Formula, Symmetry, System, Functional, Remark, Result, observed
Cu5FeO8, F-43m, -, r2SCAN+U+rVV10, -, incompressibility 192 GPa, -
Hf3N2 (hafnium nitride), Immm, (130)-oriented surface, r²SCAN, -, surface energy per unit area 1.71 J m-2, -
TbCoSi (terbium cobalt silicide), P4/nmm, -, r²SCAN, 4f moments left out, maximum local magnetic moment 0.91 μB; magnetic polarization J 0.00 T; Fermi-level spin polarization magnitude 0.00 %; energy advantage of parallel spin alignment over the best alternative arrangement -16 meV per magnetic atom, -
Pb5Zr3Ti2O15, Cm, Co on Ti's site, "r2SCAN, against HSE06's band edges", -, "donor ionisation energy (E_C − E_D) 3.27 eV; acceptor charge transition level referenced to the VBM 1.01 eV; ionization energy of the deepest defect level, measured from the nearer band edge 1.91 eV; defect luminescence band maximum 2.07 eV; classical capture barrier 1.37 eV", -
Zn8Se7S, F-43m, arsenic replacing selenium (As_Se), "r2SCAN, against HSE06's band edges", -, "acceptor charge transition level referenced to the VBM 0.76 eV; ionization energy of the deepest defect level, measured from the nearer band edge 0.76 eV", -
HfZr2Al4C6 (hafnium zirconium aluminum carbide), R-3m, neutral carbon vacancy defect (Vac_C), r²SCAN, -, change in total supercell magnetisation on introducing a vacancy 0.00 μB, -
RbMgP (rubidium magnesium phosphide), P4/nmm, -, HSE, -, formation energy per atom -0.71 eV atom⁻¹, -
Y2Ru2O7, Fd-3m, -, r2SCAN+U, -, incompressibility 207 GPa, -
orthorhombic LaInO3, Pnma, "neutral O vacancy, O-rich", HSE, -, E_form 4.71 eV, -
La4Ga2O9 (lanthanum gallium oxide), P2_1/c, -, r²SCAN, -, mean atomic volume 16.3 Å³/atom, volume 16.34 Å³/atom (diffraction)
intermetallic Sc11Ir4In9, Cmmm, -, r2SCAN+rVV10, -, mass density 7.78 g cm⁻³; decomposition energy (negative if stable) 2 meV per atom; cohesive energy per atom 4.95 eV atom⁻¹; total DOS at the Fermi energy 0.45 per eV per atom, -
Cd31MoO16Te16, C2, -, r²SCAN, the magnetic order is undecided, maximum local magnetic moment 0.50 μB; magnetic polarization J 0.01 T; Fermi-level spin polarization magnitude 3 %; energy advantage of parallel spin alignment over the best alternative arrangement 0.0 meV per magnetic atom, -
LiCu2F5 (lithium copper fluoride), C2/c, -, r²SCAN, -, mass density 4.40 g cm⁻³; decomposition energy (negative if stable) 52 meV per atom; cohesive energy per atom 3.84 eV atom⁻¹, -
Li24Nb7PO32, R3m, -, HSE, -, calculated band gap in the presence of spin-orbit coupling 5.41 eV; mass density 3.90 g cm⁻³; decomposition energy (negative if stable) 50 meV per atom, -
CrOF, Pmmn, -, r2SCAN+U+rVV10, -, mass density 4.50 g cm⁻³; decomposition energy (negative if stable) 43 meV per atom, -
intermetallic Mn2Fe5Al (10-17) surface, R-3m, -, r²SCAN, -, surface energy per unit area 1.96 J m-2, -